At the LDA level, 3R-MoTe2 (1.5 GPa) shows a calculated Eg of 0.51 eV. When MoTe2 (P63/mmc) at ambient pressure is measured, the band gap is 0.94 eV (room-temperature photoluminescence).
According to PBEsol, monoclinic ordered Pb2HgSeTe0.5S1.5 in C2 (using the Cd4Hg2Se2TeS3 cell parameters) has a calculated Eg of 0.00 eV.
At the r²SCAN-L level, tetragonal ordered MgSn0.5Si0.5N2 in I-42m (5 GPa) shows a calculated Eg of 1.74 eV.
According to CAM-B3LYP+SOC, tetragonal ordered Zn0.5Hg0.5Sn0.5Ge0.5P2 in I-4 has a calculated Eg of 3.68 eV.